DFT results

Formula & Symmetry & System & Method & Remark & Result & observed \\
\hline
InAlN$_{2}$ & P3m1, no. 156 & +4.5% equibiaxial strain in (0001) & PBEsol & - & lattice constant a 3.464 Å; c lattice constant 10.49 Å; density ρ 5.170 g/cm3; ⟨d$_{NN}$⟩ 1.994 Å; shortest bond length from In to its first coordination sphere 2.122 Å; maximum first-shell bond length around indium 2.209 Å & - \\
Ga$_{4}$P$_{3}$Bi & Amm2, no. 38 & - & CHGNet 0.3.0+D3(BJ) (machine-learned potential) & - & volume per atom 22.1 Å3/atom & - \\
CoAg$_{3}$Cu$_{2}$Sn$_{6}$ & P-3m1, no. 164 & ε_[11-20] = +3%, uniaxial & LDA & - & electronic density of states near the Fermi level (within about 0.4 eV) 0.471 states/eV per atom & - \\
SnTiSi$_{2}$O$_{8}$ & I-4m2, no. 119 & - & rigid-ion Morse (force field) & without LO-TO splitting & highest optical phonon frequency at Γ 1025 1/cm & - \\
cubic barium metatitanate & Pm-3m, no. 221 & - & PBEsol & - & bulk modulus B 179 GPa & bulk modulus = 200 GPa (cubic perovskite) \\
zabuyelite (dilithium carbonate) & C2/c, no. 15 & -1.5% equibiaxial strain in (100) & GLLB-SC & - & electron effective mass 2.71 m₀ & - \\
InGa4P3As2 & R3m & -2% biaxial strain in the (10-10) plane & GFN1-xTB (tight binding) & - & total energy per atom referenced to zero strain 7.579 meV atom⁻¹; average in-plane stress (tensile positive) -2.645 GPa & - \\
FePtPd & P3m1 & - & PBE & not the ground state & electronic density of states near the Fermi level (within about 0.2 eV) 0.791 states/eV per atom; Fermi-surface average of v$_{F}$ 4.531 10⁵ m/s; spin polarization around the Fermi energy -52.99 %; max. atomic spin moment m$_{s}$ 3.029 μB; isotropically averaged Drude plasma energy 6.453 eV; in-plane Drude plasma frequency 7.103 eV & - \\
Li2MnF6 & P42/mnm & -2.4% biaxial strain in the (001) plane, other dimensions held & PBEsol & - & max. atomic spin moment m$_{s}$ 2.693 μB; total energy per atom referenced to zero strain 7.122 meV atom⁻¹; average in-plane stress (tensile positive) -3.827 GPa & - \\
In$_{2}$TeO$_{3}$ & Pma2, no. 28 & in the Hg$_{2}$TeO$_{3}$ lattice & rVV10 & - & ⟨d$_{NN}$⟩ 2.105 Å; average In-site bond length (first coordination sphere) 2.433 Å & - \\
Fe3N & P6322 & -2% biaxial strain in the (11-20) plane & PBEsol & - & magnetic moment 1.42 μB per atom & unstrained Fe3N (P6322): saturation moment per atom = 1.51 μB (average per Fe atom) \\
TaTi3Si4 & Pmmm & - & PET-OMAD-S (machine-learned potential) & - & lowest zone-centre optic mode frequency (negative when imaginary) -40.83 1/cm & - \\
spinel trigermanium tetranitride & - & - & revTPSS & - & computed direct band gap 1.924 eV & - \\
CaCNBi & R3m, no. 160 & - & PBEsol & - & density ρ 4.954 g/cm3; ⟨d$_{NN}$⟩ 1.762 Å; lattice constant a 4.281 Å; c lattice constant 17.43 Å; average Bi-site bond length (first coordination sphere) 2.050 Å & - \\
cuprous tetrachloroaluminate (CuAlCl$_{4}$) & P2/m, no. 10 & ε_[100] = -2.4%, uniaxial & LDA & - & computed direct band gap 1.782 eV & unstrained CuAlCl4 (P-42c): optical gap = 4.39 eV (powder, diffuse reflectance) \\
LuRe2SiC & Cmcm & - & PBE & - & volume per atom 15.4 Å3/atom & - \\
Pb$_{4}$S$_{3}$Se & P2/c, no. 13 & - & PBE & - & volume per atom 27.7 Å3/atom & - \\
MgGeZn$_{2}$O$_{4}$ & P3m1, no. 156 & - & PBE & - & density ρ 4.540 g/cm3; ⟨d$_{NN}$⟩ 2.018 Å; lattice constant a 3.321 Å; c lattice constant 11.17 Å; average nearest-neighbor distance at the 4-coordinate Ge site 2.239 Å & - \\
cubic indium monophosphide & F-43m, no. 216 & +3.6% shear deformation between [110] and [001] & PBE & without LO-TO splitting & highest optical phonon frequency at Γ 287 1/cm & unstrained InP (zinc blende (B3), F-43m): highest zone-centre phonon = 306.9 cm⁻¹ (confocal micro-Raman) \\
HgBa$_{2}$Ca$_{2}$Pd$_{3}$O$_{8}$ & P4/mmm, no. 123 & - & LDA & doubtful & electronic density of states near the Fermi level (within about 0.4 eV) 0.247 states/eV per atom & - \\
TiGeSi & Fdd2 & at 1.5 GPa & PBE & - & computed band gap 0.00 eV & - \\
CuGaS2 & P3m1 & +2% biaxial strain in the (10-10) plane, other dimensions held & PBE & - & total energy per atom referenced to zero strain 7.363 meV atom⁻¹; average in-plane stress (tensile positive) 2.841 GPa & - \\
Ag3Cu2NiSn2 & Amm2 & -1.5% biaxial strain in the (010) plane & PBEsol & - & volume per atom 15.7 Å3/atom & - \\
Sn$_{2}$Ge$_{3}$Se$_{2}$Te$_{3}$ & Cm, no. 8 & +3% equibiaxial strain in (001) & PET-OMAD-S (machine-learned potential) & - & volume per atom 27.9 Å3/atom & - \\
K$_{2}$W$_{3}$O$_{9}$ & P-3m1, no. 164 & [11-20] axis strained by -1.5%, remaining dimensions unchanged & MACE-MPA-0 (machine-learned potential) & - & total energy per atom referenced to zero strain 2.699 meV atom⁻¹; uniaxial tensile stress (negative in compression) -4.389 GPa & - \\
Cd$_{3}$ZnS$_{4}$ & P3m1, no. 156 & +1.2% equibiaxial strain in (0001) & PET-OMAD-S (machine-learned potential) & - & volume per atom 23.7 Å3/atom & - \\
In5AlN6 & Cm & +2.25% uniaxial strain along [100] & PBEsol & - & lattice constant a 13.03 Å; b lattice parameter 3.437 Å; c lattice constant 8.150 Å; density ρ 6.453 g/cm3; ⟨d$_{NN}$⟩ 2.070 Å; shortest bond length from N to its first coordination sphere 1.898 Å & - \\
WMoS$_{2}$Se$_{2}$ & Pm, no. 6 & -1.5% (001) biaxial strain, out-of-plane dimension fixed & PBE+D3(BJ) & - & hole effective mass (harmonic mean over directions) 0.901 m₀; total energy per atom referenced to zero strain 7.304 meV atom⁻¹; average in-plane stress (tensile positive) -4.136 GPa & - \\
Cs$_{2}$Fe$_{3}$HfF$_{12}$ & C2/m, no. 12 & - & PBE+U & - & lattice constant a 13.12 Å; b lattice parameter 7.594 Å; c lattice constant 7.911 Å; angle β between the conventional lattice vectors a and c 123.6 degrees & - \\
3C-carborundum & F-43m, no. 216 & ε_[001] = -1.5%, uniaxial & PET-OMAD-S (machine-learned potential) & - & lowest zone-centre optic mode frequency (negative when imaginary) 783.1 1/cm & - \\
LiPdGa$_{2}$ & Fm-3m, no. 225 & +2.4% equibiaxial strain in (001) & AM05 & - & lowest zone-centre optic mode frequency (negative when imaginary) 135.4 1/cm & - \\
bismuth(III) chloride (BiCl$_{3}$) & - & two-dimensional (2D) nanosheet & PET-OMat-S (machine-learned potential) & - & lowest zone-centre optic mode frequency (negative when imaginary) 40.31 1/cm & - \\